First-principles data

AM05 gives MgZr5Zn4 (P4/mmm) an electronic density of states near the Fermi level (within about 0.2 eV) of 0.425 states/eV per atom.

hybrid DFT (HSE06) predicts that ScNbC2(11-20) (P6_3/mmc) (d_slab = 6.4 Å) (remark: doubtful: it includes the strain energy of another functional's geometry) has a surface energy σ of 2.66 J/m2.

r2SCAN+D3(BJ) gives a sheet of YSI (Pmmn) (1-layer) a harmonic mean of the directional hole effective masses of 0.474 mₑ.

AM05 predicts that a neutral C interstitial defect in NiGe2 (Fm-3m) (24-atom simulation cell) has an electronic density of states near the Fermi level (within about 0.4 eV) of 0.405 states/eV per atom.

mBEEF predicts that a neutral Nb vacancy in Ca4HfNb3N8 (R-3m) (32-atom cell, from the pure elements) (remark: doubtful: it includes the strain energy of another functional's geometry) has a defect formation enthalpy ΔHf of 5.06 eV.

MS0 gives the (11-20) surface of GaBNP (P3m1) (6.4 Å film) an E_vac − E_VBM of 5.53 eV.

r2SCAN+D3(BJ) predicts that the (010) facet of tsumgallite (HGaO2) (d_slab = 4.5 Å) has an E_vac − E_VBM of 8.75 eV.

DFT-PBEsol predicts that MgCd2ZnTe4 (Pm) has a lattice parameter along the a axis of 7.799 Å, a b of 4.496 Å and a c-axis lattice parameter of 7.832 Å.

DFT (LDA) gives SrTiIr (P4/nmm) a theoretical bandgap energy of 0.00 eV.

DFT (LDA) gives a neutral Pt vacancy in NbPtS3Se (Pm) (supercell size: 24 atoms, reference: pure elements) (remark: doubtful: it includes the strain energy of another functional's geometry) a defect formation enthalpy ΔHf of 1.31 eV.

DFT (r2SCAN) gives Hf on the Zr site in CrB-type ZrAl (substitution level 1/12) an electronic density of states near the Fermi level (within about 0.4 eV) of 0.702 states/eV per atom.

hybrid DFT (HSE06) gives RuRh2(11-20) (P-3m1) (d_slab = 5.3 Å) an electron work function of 4.79 eV.

DFT-PBEsol gives PtCuGa4 (P4/mmm) a V/N of 16.5 Å3/atom.

hybrid DFT (HSE06) predicts that a sheet of SnSe (P2_1/m) (1-layer) (remark: doubtful: the cells may differ in a second way, such as a distortion that only some of them made, so their differences needn't come from the stated change) has a theoretical bandgap energy of 1.38 eV. Measurements on SnSe (alpha phase monolayer, staggered black-phosphorus type, Pnma) find a band gap of 2.12 eV (monolayer, film, 4.2 K, scanning tunneling spectroscopy).

r2SCAN+D3(BJ) gives HgI2 (I4_1/amd) a theoretical bandgap energy of 1.59 eV. Measurements on HgI2 (tetragonal, P42/nmc) find a band gap of 2.13 eV (298 K).

hybrid DFT (HSE06) predicts that Ga7As3Sb4 (Cm) has a theoretical E_LUMO − E_HOMO of 0.037 eV.

DFT-PBEsol predicts that wulfenite (PbMoO4) (I41/a) has a K0 of 75 GPa. When PbMoO4 (I41/a) is measured, the bulk modulus is 64 GPa (scheelite, 298 K, isothermal, K' fixed at 4, high-pressure X-ray diffraction).

DFT (r2SCAN) predicts that CsKNa2SeTe (P4mm) has a K0 of 18 GPa.

SG4 predicts that AlGaGe4Sb2 (I-4) has a theoretical bandgap energy of 0.00 eV.

DFT-PBEsol gives a neutral Ba vacancy (site 1 of 2) in Ba3YNb2O9 (P-3m1) (30-atom cell, from the pure elements) a defect formation enthalpy ΔHf of 3.44 eV.

PET-OMat-S (machine-learned potential) gives PtZnAg7 (Imm2) a K0 of 98 GPa.

DFT (r2SCAN) gives half-Heusler HfRuSb a lattice parameter along the a axis of 6.284 Å.

PET-OMAD-S (machine-learned potential) predicts that In5N4P(11-20) (R3m) (d_slab = 3.6 Å) has a surface energy σ of 0.86 J/m2.

r2SCAN+rVV10 predicts that TiNb2WAl12 (Cmm2) has an electronic density of states near the Fermi level (within about 0.4 eV) of 0.187 states/eV per atom.

SevenNet-0 (machine-learned potential) gives ZrTa7Al4C4 (Cm) a Hill shear modulus of 53.46 GPa, a Young's modulus E in the Hill approximation of 144.1 GPa, a highest Γ-point phonon frequency of the simulation cell of 619.2 cm-1, a formation energy referenced to the P63/mmc phases of Ta2AlC and Zr2AlC of 0.509 meV/atom, a νH of 0.347 and an isotropic aggregate VP of 4.653 km s⁻¹.

DFT (r2SCAN) predicts that BaSrCa4O6 (C2/m) has a mean Sr–neighbor distance (6 nearest neighbors) of 2.569 Å and a mean Ba–neighbor distance (6 nearest neighbors) of 2.644 Å.

r2SCAN+rVV10 gives Sn on the Sc site in Ra2ScCuO4 (P4/mmm) (substitution level 1/4) a total spin magnetic moment of the cell of 0.920 Bohr magnetons and a largest local spin magnetic moment μ_spin of 0.023 Bohr magnetons.

PET-OMat-S (machine-learned potential) predicts that SrAgZn (P-62m) has a V/N of 25.5 Å3/atom.

hybrid DFT (HSE06) predicts that Ag2CdSiSSe3(010) (Cm) (d_slab = 4.1 Å) has an E_vac − E_VBM of 6.04 eV.

DFT (r2SCAN) predicts that Mg4ZrAg5(110) (P4/mmm) (d_slab = 6.8 Å) has an electron work function of 3.92 eV.

HISS gives Ti6Ru5Ir(001) (Immm) (d_slab = 6.5 Å) a theoretical bandgap energy of 0.00 eV.

hybrid DFT (HSE06) predicts that Ba2H3I (P-3m1) has a lattice parameter along the a axis of 4.499 Å, a c-axis lattice parameter of 8.091 Å, a mass per unit volume of 4.738 g cm⁻³, a mean nearest-neighbor separation of 2.827 Å and a shortest interatomic contact of 2.618 Å. In the lab, it shows a = 4.519 Å (single crystal, single-crystal X-ray diffraction).